Simulation summary

Q: What does DFT (r2SCAN) give for Ce2Zn3Ge6 [Cmcm, No. 63]?
A: The volume is 19.9 Å^3/atom.
In experiments on it, the volume is 19.92 Å³/atom (293 K, diffraction).

Task: estimate the r²SCAN+rVV10 result for ZnTe5 [Cmmm, No. 65].
Answer: volume 29.8 Å^3/atom

Q: What does r²SCAN+U give for MnInF5 [C2/c, No. 15]?
A: The volume is 14.8 Å^3/atom.

Q: What does DFT (r2SCAN) give for Pd2PtAg [R-3m]?
A: The volume is 15.5 Å^3/atom.

Task: estimate the DFT (r2SCAN) result for Zr3IrPtAuZn3 [P-6].
Answer: volume 17.5 Å^3/atom

Q: What does r²SCAN+U+rVV10 give for CsHg2MnCl8 [P-1, No. 2]?
A: The volume is 28.1 Å^3/atom.

Q: What does DFT (r2SCAN) give for Ta4WMo [P4/mmm, No. 123]?
A: The volume is 17.2 Å^3/atom.

Q: What does r²SCAN+rVV10 give for C6H17NO2P2 [P-1, No. 2]?
A: The volume is 8.3 Å^3/atom.

Q: What does r²SCAN+rVV10 give for Ba6PdAs2N [P21/c, No. 14]?
A: The volume is 34.4 Å^3/atom.

Task: estimate the DFT (r2SCAN) result for K4Pb9 [P21/m, No. 11].
Answer: volume 39.5 Å^3/atom

Task: estimate the DFT (r2SCAN) result for TaMnIr2 [I4/mmm, No. 139].
Answer: volume 15.1 Å^3/atom

Task: estimate the r²SCAN+U result for Ba10CuRu4O20 [I4/m].
Answer: volume 15.5 Å^3/atom

Task: estimate the DFT (r2SCAN) result for BaBi2Mo4O16 [C2/c, No. 15].
Answer: volume 14.6 Å^3/atom

Task: estimate the r²SCAN+rVV10 result for C16H12N2S2 [P21/m, No. 11].
Answer: volume 9.7 Å^3/atom

Task: estimate the DFT (r2SCAN) result for Rb2Ti(BO3)2 [R-3m].
Answer: volume 12.9 Å^3/atom

Q: What does DFT (r2SCAN) give for Y4Ir3Ge [Pmm2, No. 25]?
A: The volume is 21.9 Å^3/atom.

Task: estimate the r²SCAN+U result for Ag4NiF7 [P-1, No. 2].
Answer: volume 13.4 Å^3/atom

Task: estimate the DFT (r2SCAN) result for YPdGa [P-62m, No. 189].
Answer: volume 19.6 Å^3/atom

Task: estimate the r²SCAN+rVV10 result for Ag2GaSnSe4 [I-4, No. 82].
Answer: volume 27.0 Å^3/atom

Task: estimate the DFT (r2SCAN) result for NbRuZn4 [F-43m].
Answer: volume 13.8 Å^3/atom

Task: estimate the DFT (r2SCAN) result for Li3CuZr2S6 [C2/m, No. 12].
Answer: volume 17.7 Å^3/atom

Q: What does DFT (r2SCAN) give for La5AuIn4 [P4/mmm, No. 123]?
A: The volume is 30.1 Å^3/atom.

Task: estimate the r²SCAN+U+rVV10 result for Tl2MnI2Br2 [C2/m, No. 12].
Answer: volume 34.8 Å^3/atom

Q: What does DFT (r2SCAN) give for Ti7NiC5 [Cmcm, No. 63]?
A: The volume is 11.3 Å^3/atom.

Q: What does r²SCAN+rVV10 give for BaAg2U2S7 [I4/mmm, No. 139]?
A: The volume is 23.5 Å^3/atom.

Q: What does r²SCAN+rVV10 give for Ga2Sn2Se5 [Pna21, No. 33]?
A: The volume is 26.6 Å^3/atom.

Task: estimate the DFT (r2SCAN) result for Zn2InGa3 [C2/m].
Answer: volume 19.6 Å^3/atom

Task: estimate the r²SCAN+rVV10 result for La4SbS3 [Pmmm, No. 47].
Answer: volume 27.7 Å^3/atom

Q: What does DFT (r2SCAN) give for TiNb2Pt [Ama2, No. 40]?
A: The volume is 16.8 Å^3/atom.

Task: estimate the DFT (r2SCAN) result for K2IrCl5·H2O [Pnma].
Answer: volume 21.2 Å^3/atom

Task: estimate the DFT (r2SCAN) result for Sc6TeO12 [R-3, No. 148].
Answer: volume 11.4 Å^3/atom

Task: estimate the DFT (r2SCAN) result for ZrCo3B [Pm-3m].
Answer: volume 11.5 Å^3/atom